DFT results

Q: What does hybrid DFT (HSE06) give for germanium substituting for tellurium in β-tellurium trioxide (1 in 8)?
A: The theoretical largest gap near E_F is 1.947 eV, the theoretical occupied-unoccupied gap is 0.441 eV, the total spin magnetic moment of the cell is 2 μ_B and the maximum local spin moment is 0.307 μ_B.
Measurements on undoped TeO3 (VF3-type rhombohedral (phase I, beta-TeO3), R-3c) find a band gap of 3.25 eV (powder).

Q: What does hybrid DFT (HSE06) give for germanium substituting for arsenic (site 4 of 4) in GaAl4PAs4 [Cm] (1 in 16)?
A: The theoretical largest gap near E_F is 1.795 eV and the theoretical occupied-unoccupied gap is 0.000 eV.

Task: estimate the DFT (r2SCAN) result for a neutral vacancy on the scandium sublattice in ScSbO4 [I41md] (24-atom cell).
Answer: theoretical largest gap near E_F 0.677 eV and theoretical occupied-unoccupied gap 0.000 eV

Q: What does hybrid DFT (HSE06) give for CsK3Cu2P2 [Pm]?
A: The theoretical largest gap near E_F is 1.665 eV and the theoretical occupied-unoccupied gap is 1.665 eV.

Task: estimate the r²SCAN+D3(BJ) result for a neutral vacancy on the rubidium sublattice in RbAgF2 [R-3m] (28-atom cell).
Answer: theoretical largest gap near E_F 2.706 eV and theoretical occupied-unoccupied gap 0.026 eV

Q: What does r²SCAN+D3(BJ)-ATM give for neutral lithium at an interstitial site in ZrGeSiN4 [I212121] (28-atom cell)?
A: The theoretical largest gap near E_F is 2.876 eV and the theoretical occupied-unoccupied gap is 0.000 eV.

Task: estimate the r²SCAN0 result for potassium substituting for lithium in ferroelectric lithium niobate (1 in 8).
Answer: theoretical largest gap near E_F 5.762 eV and theoretical occupied-unoccupied gap 5.762 eV
As measured, undoped LiNbO3 (R3c) has an optical gap of 3.81 eV (optical absorption).

Task: estimate the hybrid DFT (HSE06) result for lead substituting for aluminum (site 2 of 3) in GaAl5P6 [R3] (1 in 20).
Answer: theoretical largest gap near E_F 1.254 eV, theoretical occupied-unoccupied gap 0.297 eV, total spin magnetic moment of the cell 1 μ_B and maximum local spin moment 0.110 μ_B

Task: estimate the PBEsol+D3(BJ) result for antimony substituting for tin (site 1 of 2) in Sn3SiO8 [Immm] (1 in 9).
Answer: theoretical largest gap near E_F 1.003 eV and theoretical occupied-unoccupied gap 0.000 eV

Task: estimate the DD-r²SCANH result for a neutral vacancy on the boron sublattice in Al3BP2As2 [R3m] (32-atom cell).
Answer: theoretical largest gap near E_F 0.217 eV and theoretical occupied-unoccupied gap 0.000 eV

Task: estimate the DFT-PBEsol result for KNaTl2O2 [Cm].
Answer: theoretical largest gap near E_F 0.939 eV and theoretical occupied-unoccupied gap 0.939 eV

Task: estimate the PBE0 result for a neutral vacancy on the selenium sublattice (site 2 of 3) in Pb4Sn2S3Se3 [Pmm2] (24-atom cell) (remark: doubtful: the k-mesh, or the interpolation on it, may be too coarse).
Answer: theoretical largest gap near E_F 0.765 eV and theoretical occupied-unoccupied gap 0.765 eV

Q: What does hybrid DFT (HSE06) give for a neutral vacancy on the cadmium sublattice (site 4 of 6) in MgCd3S3Te [Cm] (32-atom cell)?
A: The theoretical largest gap near E_F is 1.925 eV and the theoretical occupied-unoccupied gap is 1.925 eV.

Q: What does DFT (r2SCAN) give for ScInAl6N8 [C2/m]?
A: The theoretical largest gap near E_F is 2.353 eV and the theoretical occupied-unoccupied gap is 2.353 eV.

Q: What does DFT (r2SCAN) give for chlorine substituting for sulfur (site 2 of 2) in Hf5S4Se6 [P-1] (1 in 8)?
A: The theoretical largest gap near E_F is 1.000 eV and the theoretical occupied-unoccupied gap is 0.000 eV.
Experiment gives undoped HfS0.8Se1.2 (alloy, CdI2-type layered hexagonal, P-3m1) a band gap of 1.54 eV (300 K, optical absorption).

Q: What does hybrid DFT (HSE06) give for phosphorus substituting for indium in InN (indium nitride) (1 in 24)?
A: The theoretical largest gap near E_F is 0.542 eV and the theoretical occupied-unoccupied gap is 0.000 eV.
Measurements on undoped InN (wurtzite, P63mc) find a band gap of 0.7 eV (298 K, approximate).